Calculated properties

compound; space group; system; method; remark; result; expt.
L21 Co2MnGa; -; -; PET-OMat-S (machine-learned potential); -; ΔE_f -0.25 eV atom⁻¹; formation enthalpy = -120 kJ/mol (powder, 298 K, high-temperature direct synthesis calorimetry)
ZrNbVMn; Pmma, no. 51; 2 + 2 superlattice; r2SCAN; -; average distance from V to its 13 nearest neighbors 2.819 angstrom; -
GaTeSiAs; -; free-standing 2D crystal, two layers, turned 180°, Te over As; BEEF-vdW; doubtful; CBM depth below vacuum 4.83 eV; -
Ta5VPdAu; Pmm2, no. 25; 1 + 1 superlattice; r2SCAN; -; ΔE_f -0.11 eV atom⁻¹; -
MgPbP2; I-42d, no. 122; -; LDA; -; calculated bandgap energy 0.34 eV; -
Cd2TeSSe4; C2/m, no. 12; 2 + 2 superlattice; revTPSS; doubtful: the k-mesh, or the interpolation on it, may be too coarse; density of states within about 0.4 eV of the Fermi energy 0.143 states/eV per atom; -
A15 Cr3Rh; -; -; revTPSS; -; calculated bandgap energy 0.00 eV; band gap = 0 eV (A15, a metal, no gap)
CrRu2ZnGa; Pmmn; 2 + 2 superlattice; PBEsol; -; ΔE_f -0.07 eV atom⁻¹; -
GaAlSeS; -; free-standing 2D crystal, two layers, parallel, Se over Se; r²SCAN+D3(BJ); doubtful; ionisation energy 5.10 eV; -
In2BrCl; P4/mmm, no. 123; 1 + 1 superlattice; PBEsol; -; bulk modulus B 22 GPa; -
TaNbCr4; F-43m; -; WC; doubtful: it includes the strain energy of another functional's geometry; ΔE_f -0.07 eV atom⁻¹; -
Cs2MnCdBr6; P-6m2, no. 187; 2 + 2 superlattice; PBEsol; not the ground state; "largest single-site spin moment (m_max) 4.373 Bohr magnetons; G_H 4.12 GPa; aggregate Young's modulus Y (VRH) 11.28 GPa; VRH Poisson's ratio 0.368"; -